Calculated properties

| Crystal | Space group | Case | lab value | Theory | Remark | Result |
|---|---|---|---|---|---|---|
| Ti2Be17 | R-3m | - | - | PBEsol | - | average linear CTE at 300 K from full quasi-harmonic PBEsol calculations 10.1 ×10⁻⁶ K⁻¹; fraction of the positive thermal expansion canceled by negative-Grüneisen modes at 300 K (PBEsol) 0.0 % |
| Na$_{4}$Ti$_{3}$OsO$_{12}$ | Pc | - | - | PBEsol | - | theoretical bandgap 0.72 eV |
| K$_{2}$PbSnO$_{3}$ | R3 | - | - | r2SCAN | - | magnetic moment per atom 0.00 μB/atom |
| CsAgPdCl$_{6}$ | F$\bar{4}$3m | - | - | r2SCAN | - | m*$_{DOS}$,e 0.873 mₑ; effective electron mass m$_{n}$* in the direction of lowest mass 0.374 mₑ; maximum directional electron effective mass 0.374 mₑ; interband spacing to the next-higher band at the electron band edge 2.03 eV; valence-band DOS effective mass 5.373 mₑ; hole effective mass in the lightest direction 0.587 mₑ |
| Os$_{2}$TaGa | Fm$\bar{3}$m | - | - | r2SCAN | - | E$_{form}$ -0.39 eV/atom |
| KLaO2 | P4/nmm | - | - | r2SCAN, of the electrons alone | - | birefringence 0.017; index of refraction (n) 1.717 |
| NaZnP | P$\bar{6}$m2 | - | - | r2SCAN | - | density 3.20 g/cm³; energy above the lowest-energy combination of other phases 34 meV/atom |
| LiI$_{3}$·2H$_{2}$O | P1 | - | - | r2SCAN+rVV10 | - | average volume per atom 19.5 A^3/atom |
| PbBrCl | Pnma | - | - | r2SCAN+rVV10 | - | average volume per atom 27.1 A^3/atom |
| TiGe | Cmcm | element: Ge | - | PBEsol, harmonic | - | PBEsol rms displacement of Ge along one axis at 298 K 0.070 Å |
| NaSbO$_{2}$ | C2/c | - | - | r2SCAN | - | CBM effective mass 0.52 mₑ |
| ScAu$_{4}$ | C2/c | - | - | r2SCAN | - | magnetic moment per atom 0.00 μB/atom |
| Zr$_{2}$Au$_{2}$In | P4/mbm | - | - | r2SCAN, for the best-conducting or the mean polarisation | above a zero of ε1 at 0.72 eV that is too damped to count | ħω_p of the lowest plasmon (most conductive polarisation or polarisation average) 13.48 eV |
| RbSnBr$_{3}$ | R$\bar{3}$ | - | - | HSE06 | - | theoretical direct gap E$_{g}$^dir 3.92 eV |
| SeO$_{2}$ | Ama2 | - | - | the Bethe-Salpeter equation (on r2SCAN's bands) | - | BSE binding energy of the lowest singlet exciton 1.146 eV; energy of the first bright exciton relative to the lowest singlet exciton 0.000 meV; first bright exciton's total oscillator strength 3.60 per nm³; singlet–triplet exchange splitting of the lowest exciton 448.6 meV |
| HgTh$_{2}$N$_{2}$Te$_{2}$ | P4$_{2}$/nmc | - | - | HSE06 | - | average volume per atom 24.7 A^3/atom |
| Mg3GaN3 | R3m | - | - | a calculation of effective masses (r2SCAN on HSE06's structure, without spin-orbit coupling) | - | hole effective mass in the lightest direction 2.82 mₑ; largest principal effective mass of holes 41.87 mₑ; vertical energy spacing from the valence band edge to the next band below 0.00 eV; minimum energy separation to the next conduction band for states near the CBM 2.67 eV; minimum splitting between the top two valence bands near the VBM 0.00 eV; larger of mean m$_{e}$* and mean m$_{h}$* at the r²SCAN level 4.10 mₑ |
| In$_{4}$As$_{2}$Se$_{3}$ | Imm2 | - | - | r2SCAN | - | E$_{form}$ -0.55 eV/atom |
| Zr$_{3}$Pd$_{4}$Bi$_{4}$ | Amm2 | - | - | HSE06 | - | theoretical bandgap 0.42 eV |
| Zr5HgBi3 | P63/mcm | - | - | r2SCAN | - | average volume per atom 23.0 A^3/atom |
| Yb$_{3}$LuPd$_{4}$ | Im$\bar{3}$m | - | - | r2SCAN | - | average volume per atom 20.5 A^3/atom |
| SrZnPF | P4/nmm | - | volume = 18.31 Å³/atom (diffraction) | r2SCAN+rVV10 | - | average volume per atom 17.9 A^3/atom |
| CdSn$_{5}$P$_{4}$ | I4/m | - | - | PBEsol | - | average volume per atom 22.0 A^3/atom |
| Pt2ZnGa | P4/mmm | - | - | r2SCAN with the coupling to phonons | - | Sommerfeld constant γ from r2SCAN 2.90 mJ/(mol K²) |